Simulation summary

Crystal, Space group, Method, Result, expt.
I3 Rb1 Sn1, "R3c, rhombohedral", r²SCAN+rVV10 with independent particles and HSE06's gap, IPA optical dielectric constant 6.46; polarization anisotropy of the absorption onset 0.07 eV; optical absorption coefficient α at 589 nm 12.28 per μm, -
Bi1 Li4 Sb1, "Cmcm, orthorhombic", "the learned potential PET-MAD, at its own relaxed structure and not DFT's", equilibrium volume predicted by a machine-learned interatomic potential 20.77 Å^3/atom; formation energy ΔEf with structures relaxed and evaluated by a machine-learned interatomic potential -0.586 eV per atom; energy relative to competing phases from a machine-learning potential at its own optimized geometries 52 meV per atom, -
C1 Cl1 Lu1, "C2/m, monoclinic", r²SCAN+rVV10, computed energy band gap 0.00 eV, -
Cl1 I1 Tl1, "P2₁/c, monoclinic", r²SCAN+rVV10, heat of formation -0.79 eV per atom, -
Ca1 Cl6 La1 Li1, "P3, trigonal", r²SCAN+rVV10, magnetic moment 0.00 Bohr magnetons per atom, -
Ir1 Si1 V6, "Pm3̄, cubic", r²SCAN, "ħω_p (r²SCAN) 3.20 eV; line resistivity at 8 nm linewidth and 300 K (square cross-section, r2SCAN) 103.9 uOhm cm; ρph(77 K) from Ziman's formula with r2SCAN 9.05 uOhm cm; phonon-limited TCR at 300 K 0.39 % per K; Drude relaxation time at 300 K (r2SCAN) 5.2 fs; r2SCAN electrical resistivity anisotropy ratio (max/min) 1", -
K2MgCl4, I4/mmm, r²SCAN, heat of formation -2.22 eV per atom, -
CdI2-type GeI2, P-3m1, rev-vdW-DF2, volume per atom 35.7 Å^3/atom, GeI2 (P-6m2): volume 32.94 Å³/atom (diffraction)
Cl1 Cs3 Ge2 Pt2, "Pmmn, orthorhombic", r²SCAN+rVV10, volume per atom 34.8 Å^3/atom, -
K1 N3, "C2/m, monoclinic", r²SCAN+rVV10, volume per atom 15.9 Å^3/atom, K1 N3 (I4/mcm): volume 16.62 Å³/atom (diffraction)
Dy2ZrS4, Cmmm, GGA-PBEsol, rigidity modulus 46 GPa; elastic modulus 116 GPa, -
Ag1 Ge1 In1 Se4, "Pnma, orthorhombic", r²SCAN, heat of formation -0.36 eV per atom, -